DFT results

Calculations on BaCu2O2 (I4_1/amd, tetragonal) with r2SCAN yield a temperature coefficient of the valence band edge at room temperature (fixed lattice) of 0.23 meV/K, a zero-point renormalization of the valence band maximum at fixed lattice parameters of 78 meV and a valence band edge shift at room temperature (fixed lattice) of 128 meV.
Calculations on ZB indium monoarsenide with r2SCAN+rVV10 yield an average linear thermal expansivity at room temperature of 4.9 ppm/°C, a mean coefficient of linear thermal expansion from 300 to 1000 K of 5.3 ppm/°C, a fully quasi-harmonic thermal expansion coefficient at room temperature of 5.0 ppm/°C, an average Gruneisen parameter at room temperature of 0.63, a (∂P/∂T)_V at room temperature of 0.88 MPa/K and a relative volume increase due to zero-point motion of 0.29 % of volume. Measurements on it find a linear thermal expansion coefficient of 4.52 10⁻⁶/K (300 K) and a Grüneisen parameter of 0.54 (298 K).